First-principles data

oxygen (O) (P41212, no. 92) was studied in LC-ωPBE, where its computed band gap equals 9.93 eV. TiTeSe2 (Pm) (+3.6% uniaxial strain along [100], other dimensions held) was studied in HSE06+D3(BJ), where its computed band gap equals 0.00 eV. Y6Ga2CN (P4/mmm, no. 123) was studied in LAK, where its computed band gap equals 0.00 eV. Within HSE06, HgZnSeTe (Pmn21, no. 31) (+1% [100] uniaxial strain, lateral dimensions fixed) is found to have a computed band gap of 0.52 eV. Within HSE06, NiTiO3 (R32) (-3% biaxial strain in the (0001) plane) (remark: not the ground state) is found to have a computed band gap of 2.85 eV. In2ZrC (P63/mmc, no. 194) was studied in HSE06, where its computed band gap equals 0.00 eV. Mo2Re2S3Te5 (P3m1, no. 156) (external pressure of 0.5 GPa) was studied in HSE03, where its computed band gap equals 0.00 eV. Within HSE06, BaSrFe2O6 (P4/mmm) (+4.5% shear strain between [001] and [100]) is found to have a computed band gap of 0.00 eV. NbCu7 (Fm-3m) was studied in SCAN, where its computed band gap equals 0.00 eV. Mn6FeInO2 (Fm-3m, no. 225) was studied in PBEsol, where its computed band gap equals 0.00 eV. Within HSEsol, AuGaCl4 (P-1, no. 2) (keeping the HgGaCl4 lattice) is found to have a computed band gap of 3.23 eV. Within HSE06, CaPdPtGe2 (I-4m2, no. 119) is found to have a computed band gap of 0.00 eV. GeIBr2 (C2/m, no. 12) (external pressure of 1 GPa) was studied in GW (G0W0 from r2SCAN), where its computed band gap equals 4.36 eV. BaCu2TiS4 (I222, no. 23) was studied in LDA, where its computed band gap equals 0.67 eV. Within B3PW91, Y2CuAgSe4 (Pm, no. 6) is found to have a computed band gap of 2.56 eV. Within rVV10, C18H10Cl2N2O4 (P21/c, no. 14) (external pressure of 3 GPa) is found to have a computed band gap of 0.00 eV. BaSrAgBi (F-43m) (+2% biaxial strain in the (111) plane, other dimensions held) was studied in PBEsol, where its computed band gap equals 0.00 eV. Within r2SCAN, WMoN2 (P-6m2, no. 187) (keeping the NbMoN2 lattice) is found to have a computed band gap of 0.00 eV. Within HSE06, Au8Zn2Al (C2/m) (-2% biaxial strain in the (100) plane) is found to have a computed band gap of 0.00 eV. Zr6IrBiSb (P-6, no. 174) was studied in r2SCAN, where its computed band gap equals 0.00 eV. paraelectric lithium tantalate ([0001]–[1-100] shear strain: +6.75%) was studied in LAK, where its computed band gap equals 3.86 eV. Experiment gives unstrained LiTaO3 (R3c) a band gap of 4.71 eV (UV absorption edge). Tl2ZnF4 (I4/mmm) was studied in GLLB-SC, where its computed band gap equals 6.48 eV. Within PBE0, Ga2SeS (P2/m, no. 10) (+1% [010] uniaxial strain, lateral dimensions fixed) is found to have a computed band gap of 2.79 eV. wurtzite magnesium sulphide was studied in HSE06, where its computed band gap equals 4.55 eV. Si2C3 (R3m, no. 160) (external pressure of 2 GPa) was studied in WC, where its computed band gap equals 0.00 eV. TiRuAl2 (F-43m) (+1.5% biaxial strain in the (111) plane) was studied in HSE06, where its computed band gap equals 0.69 eV. Fe2CoNiGe8 (Immm) (+0.8% biaxial strain in the (010) plane) was studied in r2SCAN, where its computed band gap equals 0.00 eV. Within r2SCAN, Zr6GeBi2 (P-62m, no. 189) (P-62m ordering, 50% unlike pairs) is found to have a computed band gap of 0.00 eV. Within WC, mercuric telluride (HgTe) (P42/mnm, no. 136) is found to have a computed band gap of 0.00 eV. Experiment gives HgTe (phase not stated) a band gap of 0.0 eV (zero-gap material). Within HSE06+D3(BJ), CN2OSe2 (P212121, no. 19) is found to have a computed band gap of 1.96 eV. Within PBE0@PBE, monoclinic AlNbO4 (C2/m) (+0.8% uniaxial strain along [010]) is found to have a computed band gap of 6.25 eV. Sc3TiN4 (P2/c) (on the lattice of Sc3CrN4) was studied in optPBE-vdW, where its computed band gap equals 0.00 eV.